| formula | space group | case | observed | theory | result |
|---|---|---|---|---|---|
| Sr2HgSn | P4/mmm | - | - | r2SCAN meta-GGA | lattice parameter along the a axis 5.687 Å; unit-cell parameter c 4.020 Å; density 6.316 g/cc; mean nearest-neighbour distance 3.482 Å; average distance d<sub>avg</sub> from Sr to the 8 nearest atoms 3.482 Å |
| At<sub>2</sub>Pb | - | isolated sheet, 180°-twisted bilayer, At-on-At stacking | - | r2SCAN+rVV10 | lattice parameter along the a axis 4.604 Å; mean nearest-neighbour distance 3.315 Å; z<sub>max</sub> − z<sub>min</sub> of the atomic positions 12.08 Å; interlayer separation d (center to center) 8.116 Å |
| Mo<sub>2</sub>V | P-3m1 | - | - | r2SCAN meta-GGA | lattice parameter along the a axis 4.364 Å; unit-cell parameter c 2.691 Å; density 9.088 g/cc; mean nearest-neighbour distance 2.671 Å; average distance d<sub>avg</sub> from V to the 8 nearest atoms 2.681 Å |
| Al<sub>2</sub>Ru<sub>3</sub>Ti | Cmmm | - | - | r2SCAN meta-GGA | lattice parameter along the a axis 4.250 Å; length of lattice vector b 12.72 Å; unit-cell parameter c 3.033 Å; density 8.204 g/cc; mean nearest-neighbour distance 2.595 Å; average distance d<sub>avg</sub> from Ti to the 8 nearest atoms 2.623 Å |
| PdPtSi | P4/nmm | - | - | r2SCAN meta-GGA | lattice parameter along the a axis 3.819 Å; unit-cell parameter c 6.206 Å; density 12.09 g/cc; mean nearest-neighbour distance 2.346 Å; average distance d<sub>avg</sub> from Si to the 9 nearest atoms 2.602 Å |
| BaCu2O2 | I41/amd | - | a = 5.722, c = 10.064 Å (diffraction) | HSE06 hybrid DFT | lattice parameter along the a axis 5.755 Å; unit-cell parameter c 10.07 Å; density 5.906 g/cc; mean nearest-neighbour distance 1.998 Å; average distance d<sub>avg</sub> from Cu to the 2 nearest atoms 1.841 Å |
| beta-AuTi<sub>3</sub> | - | - | a = 5.096 Å (A15, X-ray diffraction) | r2SCAN meta-GGA | lattice parameter along the a axis 5.087 Å; density 8.593 g/cc; mean nearest-neighbour distance 2.618 Å; average distance d<sub>avg</sub> from Au to the 12 nearest atoms 2.844 Å |
| TiPtIn | P63/mmc | - | - | r2SCAN meta-GGA | lattice parameter along the a axis 4.622 Å; unit-cell parameter c 5.638 Å; density 11.39 g/cc; mean nearest-neighbour distance 2.719 Å; average distance d<sub>avg</sub> from Pt to the 11 nearest atoms 2.886 Å |
| Fe<sub>2</sub>KSe<sub>2</sub> | I4/mmm | - | - | DFT (PBEsol) | lattice parameter along the a axis 3.680 Å; unit-cell parameter c 14.65 Å; density 5.166 g/cc; mean nearest-neighbour distance 2.619 Å; average distance d<sub>avg</sub> from K to the 20 nearest atoms 3.702 Å |
| NbP<sub>2</sub> | C2/m | - | density 5.392 g/cm³ (X-ray) | r2SCAN meta-GGA | lattice parameter along the a axis 8.865 Å; length of lattice vector b 3.292 Å; unit-cell parameter c 7.548 Å; density 5.342 g/cc; mean nearest-neighbour distance 2.457 Å; β angle of the conventional unit cell 119.1 deg |
| C<sub>3</sub>N<sub>6</sub>Y<sub>2</sub> | C2/m | - | - | r2SCAN meta-GGA | lattice parameter along the a axis 14.29 Å; length of lattice vector b 3.775 Å; unit-cell parameter c 5.224 Å; density 3.528 g/cc; mean nearest-neighbour distance 1.426 Å; β angle of the conventional unit cell 95.91 deg |
| Fe3Al | Pm-3n | - | Fe3Al (DO3, Fm-3m): density 6720 kg/m³, or 6.72 g/cm³ (nominal Fe3Al, alloy listed with about 2.5 wt% Cr and 1 wt% Nb) | DFT (PBEsol) | lattice parameter along the a axis 4.525 Å; density 6.970 g/cc; mean nearest-neighbour distance 2.329 Å; average distance d<sub>avg</sub> from Al to the 12 nearest atoms 2.530 Å |
| Cu3Li | Pm-3m | - | - | r2SCAN meta-GGA | lattice parameter along the a axis 3.592 Å; density 7.077 g/cc; mean nearest-neighbour distance 2.540 Å; average distance d<sub>avg</sub> from Cu to the 12 nearest atoms 2.540 Å |
| CoMoTiW | Imm2 | - | - | DFT (PBEsol) | lattice parameter along the a axis 3.130 Å; length of lattice vector b 4.252 Å; unit-cell parameter c 8.575 Å; density 11.25 g/cc; mean nearest-neighbour distance 2.636 Å; average distance d<sub>avg</sub> from W to the 14 nearest atoms 2.822 Å |
| L12 Rh<sub>3</sub>Ta | - | - | a = 3.86 Å | r2SCAN meta-GGA | lattice parameter along the a axis 3.864 Å; density 14.10 g/cc; mean nearest-neighbour distance 2.732 Å; average distance d<sub>avg</sub> from Ta to the 12 nearest atoms 2.732 Å |
| AlPd<sub>2</sub> | I4/mcm | - | AlPd2 (Pnma): density 9.339 g/cm³ (X-ray) | r2SCAN meta-GGA | lattice parameter along the a axis 5.791 Å; unit-cell parameter c 5.282 Å; density 8.993 g/cc; mean nearest-neighbour distance 2.536 Å; average distance d<sub>avg</sub> from Pd to the 15 nearest atoms 2.938 Å |